With SCAN+rVV10, we obtain for CdMnSSe (Pmm2) (spins ferromagnetic) a max. atomic spin moment ms of 4.430 Bohr magnetons.

With HSE06, we obtain for W3MnSe8 (R-3m, rhombohedral) a magnetic moment of 0.1 μ_B/atom.

Calculations on Cs2ScBr5 (P4/mmm, tetragonal) with r²SCAN yield a VRH shear modulus G of 6.36 GPa, an E_VRH of 16.01 GPa, an elastic constant C11 of 19.60 GPa, an elastic constant C12 of 1.63 GPa and an elastic constant C13 of 5.85 GPa.

As measured, unstrained SiO2 (P3221) has a volume of 12.56 Å³/atom (298 K, diffraction). With PBEsol, we obtain for SiO2 (I41/amd) (+1% uniaxial strain along [100]) an average volume per atom of 20 Å³ per atom.

With PBEsol, we obtain for a two-dimensional (2D) nanosheet of ordered SnSe0.75Te0.25 a heat of formation of -0.3 eV/atom.

With SCAN, we obtain for CaMg3La2Ir4 (C222, orthorhombic) a DOS within ~0.2 eV of EF of 0.410 states/eV per atom.

With r²SCAN, we obtain for In5GaP3Sb3 (P3m1, trigonal) (uniaxially strained by -1.2% along [0001]) a lattice constant a of 4.364 angstrom, a cell parameter along the c axis of 21.16 angstrom, a theoretical density of 5.242 g/cm^3, a nearest-neighbor distance averaged over all atoms of 2.575 angstrom, a minimum first-shell coordination distance d_min of Ga of 2.356 angstrom and a longest Ga–X distance (X = first-shell neighbor) of 2.663 angstrom.

With PBEsol, we obtain for ZrTiTa2N4 (Pmm2) an average volume per atom of 11 Å³ per atom.

With LDA, we obtain for chalcopyrite CuTlTe2 an average volume per atom of 30 Å³ per atom.

Calculations on MoCoIrGe (F-43m, cubic) with r²SCAN yield a theoretical density of 13.09 g/cm^3, a nearest-neighbor distance averaged over all atoms of 2.586 angstrom, a lattice constant a of 5.972 angstrom and a Co-site bond length averaged over the 8 nearest neighbours of 2.586 angstrom.

With PBEsol, we obtain for β-chromium phosphate (ferromagnetic (110) sheets with alternating magnetization) a magnetic moment of 0.0 μ_B/atom.

Calculations on SnPt3S4Se4 (P3m1, trigonal) with rev-vdW-DF2 yield a heat of formation of -0.4 eV/atom.

Calculations on Ag7Ni3 (C2/m) with MACE-MPA-0 (machine-learned potential) yield an average volume per atom of 16 Å³ per atom.

Calculations on TiMnPd6 (P4/mmm, tetragonal) (10 GPa) with PBEsol yield a calculated energy band gap of 0.0 eV.

Calculations on Ga3AsBi2 (P4/mmm, tetragonal) with r²SCAN yield a DOS within ~0.2 eV of EF of 0.426 states/eV per atom.

Calculations on Ir2BiAsS2 (P21, monoclinic) with mBJ yield a calculated energy band gap of 1.2 eV.